Calculated properties

## (010) FeIr₃Zn₂ surface in Cmmm, No. 65, 6.3 Å thick film
HSE06 hybrid DFT results
calculated E_gap: 0.00 eV

## La₃Pt₂NiIn₃ in P6̄2m, No. 189
HSE06 hybrid DFT results
calculated E_gap: 0.00 eV

## (001) NbRu₆Al₅ surface in Immm, No. 71, 6.4 Å thick film
HSE06 hybrid DFT results
calculated E_gap: 0.00 eV

## Co₄LiZnGe₂ in P4/mmm, No. 123
PBEsol+DMFT results
calculated E_gap: 0.00 eV

## MgCu2SiTe2S2 in Pmn21
HSE06 hybrid DFT results
calculated E_gap: 1.53 eV

## (110) TiVAl₂ surface in P4/mmm, No. 123, 9.6 Å thick film
HSE06 hybrid DFT results
calculated E_gap: 0.00 eV

## (112̄0) LaAuAs surface in P6₃/mmc, No. 194, 4.4 Å thick film
r2SCAN meta-GGA results
calculated E_gap: 0.00 eV

## monoclinic zirconium dioxide in P2₁/c, No. 14
GGA-PBEsol results
calculated E_gap: 3.59 eV
lab value: band gap = 5.5 eV